DFT results

## monoclinic K$_2$CdSbH [P2$_1$/m], (010) facet, 4.8 Å film
r²SCAN results
electron affinity: 1.26 eV

## rhombohedral zinc germanate [R$\bar{3}$]
HSE results
remark: doubtful: it includes the strain energy of another functional's geometry
formation energy: -1.67 eV/atom

## VIr3 [Pm-3m], Co substituting for Ir, 1 in 24
r2SCAN+rVV10 results
substitution energy: 0.75 eV

## L10 NbIr, (101) facet, 4.6 Å film
HISS results
remark: doubtful: the cells may differ in a second way, such as a distortion that only some of them made, so their differences needn't come from the stated change
work function: 4.48 eV

## trigonal U$_2$PN$_2$ [P$\bar{3}$m1], (11$\bar{2}$0) facet, 7.5 Å film
LDA results
net magnetic moment: 0.42 μB/atom

## WNiSi, (001)-oriented slab, about 10 Å thick (on the ordered crystal's own axes)
r²SCAN results
density of states within about 0.2 eV of the Fermi level: 0.564 states/eV per atom

## monoclinic AgPbAsS$_3$ [P2$_1$/c]
MACE-MPA-0 (machine-learned potential) results
volume: 24.7 Å³/atom
measured: volume = 22.90 Å³/atom (diffraction)

## tetragonal Rb$_2$PdAgF$_6$ [I4/mmm]
HSE results
remark: doubtful: a missing or small moment may come from starting with too little spin, or none
density of states within about 0.4 eV of the Fermi level: 0.214 states/eV per atom

## tetragonal YHf$_4$Ru$_5$ [P4/mmm], (110) facet, 6.9 Å film
LDA results
remark: doubtful: it includes the strain energy of another functional's geometry
surface energy: 2.71 J/m2

## cubic Ti$_6$IrPd [Pm$\bar{3}$], Ag incorporated on the Ir sublattice, 1 in 4
LDA results
remark: doubtful: it includes the strain energy of another functional's geometry
substitution energy: 2.06 eV

## monoclinic In$_2$Ga$_3$Al$_2$N$_7$ [Cm]
r²SCAN results
computed widest gap near the Fermi level: 1.564 eV
computed gap between filled and empty levels: 1.564 eV

## monoclinic CdSn$_2$O$_2$Br$_2$ [C2/m], 2D sheet, 1 layer
LDA results
cleavage energy: 0.21 J/m2

## monoclinic TaNb$_3$As$_2$P$_2$ [Cm]
r²SCAN results
formation energy: -0.92 eV/atom

## trigonal HfNb$_7$Al$_2$C$_6$ [P3m1]
rMS-RPBEl results
density of states within about 0.4 eV of the Fermi level: 0.243 states/eV per atom

## rhombohedral Y$_5$Sc$_3$P$_8$ [R$\bar{3}$m]
HSE results
volume: 21.2 Å³/atom

## antiperovskite Ca$_3$SnO
HSE results
onset of strong absorption (10 per μm): 0.630 eV
reflectance at 589 nm: 33.48 %
refractive index at 589 nm: 2.887
extinction coefficient at 589 nm: 1.500
refractive index at 193 nm: 1.195
extinction coefficient at 193 nm: 1.685